Computed values

At the r²SCAN level, Mg₄NiO₅ (Fdd2) (remark: the magnetic order is undecided) shows a maximum local magnetic moment of 1.62 μB, a volume magnetization μ0M of 0.25 T and an energy of the lowest non-ferromagnetic order relative to the ferromagnetic state of 0.0 meV per magnetic atom.
At the r²SCAN level, Co₃Cs₈MnN₁₄Re₂W₂ (P1) shows a total magnetic moment per atom of 0.0 Bohr magnetons per atom.
At the r2SCAN+rVV10 level, InTaO2 (P63/mmc) shows a bulk modulus B of 125 GPa.
At the r²SCAN level, Ni4B3 (Pnma) shows a ΔHf of -0.3 eV per atom. In experiments on it, the formation enthalpy is -179.1 kJ/mol, or -0.2652 eV/atom (orthorhombic, 298 K).
At the r²SCAN level, a (103)-oriented surface of AlAuPd₂ (P4/mmm) shows a workfunction of 4.8 eV.
According to r2SCAN+rVV10, CsRbTe2 (Pmc21) has a rigidity modulus of 10 GPa and a Young's modulus of 25 GPa.
At the r²SCAN level, Na2ZnGeTe4 (I-4) shows a D_calc of 4.29 g cm⁻³, an energy above the convex hull of competing phases of 40 meV per atom and a cohesive energy per atom of 2.67 eV per atom.
According to HSE, β-Ga₂Se₃ has a calculated E_gap of 2.1 eV. Experiment gives it a band gap of 2.28 eV (optical absorption edge).